When NiAlGe (F-43m) is calculated with r2SCAN meta-GGA (remark: without LO-TO splitting), the highest Γ-point phonon frequency is 294 cm^-1.

When Ni5Al3 (Cmmm) (biaxial ε_∥ = +2%, (100) plane) is calculated with OFR2, the D(E) averaged from about 0.2 eV below to about 0.2 eV above E_F is 0.525 states/eV per atom, the elastic strain energy is 4.480 meV atom⁻¹ and the average in-plane stress (tensile positive) is 2.531 GPa.

When SnGeSTe (Cm) is calculated with TASK, the harmonic mean of the directional hole effective masses is 0.058 m₀.

We ran DFT (PBEsol) on SrHg2Al2 (I4/mmm) and found that its D(E) averaged from about 0.2 eV below to about 0.2 eV above E_F is 0.356 states/eV per atom, its Voigt–Reuss–Hill shear modulus is 28.25 GPa, its polycrystalline Young's modulus (Hill) is 73.66 GPa, its c11 is 99.14 GPa, its c12 is 32.95 GPa and its c13 is 52.65 GPa.

When LaInS2 (R-3m) is calculated with TM, the ΔH_f is -1.45 eV per atom.

When Ca3AsIBr2 (P4/mmm) is calculated with r2SCAN meta-GGA, the harmonic mean of the directional hole effective masses is 0.394 m₀.

When RhSn (P6_3/mmc) is calculated with DFT (PBEsol) (remark: without LO-TO splitting), the highest Γ-point phonon frequency is 209 cm^-1.

We ran r²SCAN-L on Hf3B4 (Immm) and found that its average volume per atom is 11.6 Å3/atom.

We ran r2SCAN meta-GGA on W4Nb3 (R-3m) (fixed Ta4Nb3 cell) and found that its D(E) averaged from about 0.2 eV below to about 0.2 eV above E_F is 0.563 states/eV per atom.

When GaNbF6 (Fm-3m) is calculated with RS-DDH, the calculated E_g^dir is 7.003 eV.

When ScRhCuSi2 (I-4m2) is calculated with HSE06 hybrid DFT, the calculated band gap E_g is 0.00 eV.

When LiYI4 (C2/m) is calculated with r²SCAN+D3(BJ), the frequency of the lowest Γ-point optical mode (negative values denote imaginary frequencies) is 46.76 cm^-1.

Measurements on unstrained Ca2V2O7 (P-1) find a band gap of 2.67 eV (powder, UV-visible absorption edge). When Ca2V2O7 (P-1) (+1.5% uniaxial strain along [010]) is calculated with HSE06 hybrid DFT, the calculated band gap E_g is 4.54 eV.

When CaHfN2 (I41/amd) is calculated with PET-OMAD-S (machine-learned potential), the average volume per atom is 12.6 Å3/atom.

When Co2AlSi2 (P-3m1) (biaxial ε_∥ = +2%, (0001) plane) is calculated with r2SCAN meta-GGA, the calculated band gap E_g is 0.00 eV.

We ran r²SCAN-L on Nb4CuAl (I422) and found that its average volume per atom is 16.7 Å3/atom.

When Ga3PAs2 (P3m1) is calculated with PET-OMAD-S (machine-learned potential), the ΔH_f is -0.33 eV per atom.

Measurements on MgTe (F-43m) find a band gap of 3.6 eV. We ran TASK on MgTe (R3m) and found that its calculated E_g^dir is 4.728 eV.

We ran HSE06 hybrid DFT on YGaF6 (Fm-3m) (remark: doubtful: it includes the strain energy of another functional's geometry) and found that its ΔH_f is -3.58 eV per atom.

When Cd2Zn3SSe4 (R3m) (biaxial ε_∥ = -4.5%, (11-20) plane) is calculated with r2SCAN meta-GGA, the average volume per atom is 23.3 Å3/atom.

We ran DFT-LDA on SnGe8C (R3m) and found that its ΔH_f is 0.33 eV per atom.

When PtNO2F6 (Cmmm) (at 3 GPa) is calculated with HSE06+D3(BJ), the total magnetic moment per atom is 0.10 μ_B/atom.

We ran HSE06 hybrid DFT on W3VCN (Imm2) and found that its average volume per atom is 11.6 Å3/atom.

In the lab, Sc2O2S (hexagonal, P63/mmc) shows a formation enthalpy of -1828 kJ/mol (298 K). When Sc2O2S (P-3m1) is calculated with DFT (PBEsol), the ΔH_f is -3.14 eV per atom.

We ran DFT-LDA on Cs2RbPF6 (Fm-3m) (remark: without LO-TO splitting) and found that its highest Γ-point phonon frequency is 518 cm^-1.

We ran DFT-LDA on cubic antiperovskite Fe3ZnC and found that its D(E) averaged from about 0.4 eV below to about 0.4 eV above E_F is 0.995 states/eV per atom, its degree of spin polarisation around E_F is -49.70 % and its largest on-site spin moment is 1.424 μB.

When Cs3LuBrCl5 (P1) is calculated with DFT (PBEsol) (remark: doubtful), the harmonic mean of the directional hole effective masses is 3.666 m₀.

We ran WC on FePt2Hg (P4/mmm) (fixed FePt2Zn cell) and found that its D(E) averaged from about 0.2 eV below to about 0.2 eV above E_F is 0.543 states/eV per atom, its Fermi velocity averaged over the Fermi surface is 5.103 10⁵ m/s, its degree of spin polarisation around E_F is -54.55 % and its largest on-site spin moment is 2.889 μB.

When CuSn (P2_1/m) is calculated with HSE06 hybrid DFT, the frequency of the lowest Γ-point optical mode (negative values denote imaginary frequencies) is 80.36 cm^-1.

As measured, SrHfO3 (cubic perovskite, Pm-3m) has a band gap of 6.1 eV. We ran DD-r²SCANH+SOC on SrHfO3 (Cmcm) and found that its calculated band gap E_g is 5.71 eV.

When Ru3AlNi2 (P3m1) is calculated with AM05, the ΔH_f is -0.09 eV per atom.

We ran vdW-DF2 on Sr3In (P4/mmm) and found that its ab-plane ρ × λ is 21.57 10⁻¹⁶ Ω m² and its out-of-plane (c-axis) ρλ product is 26.26 10⁻¹⁶ Ω m².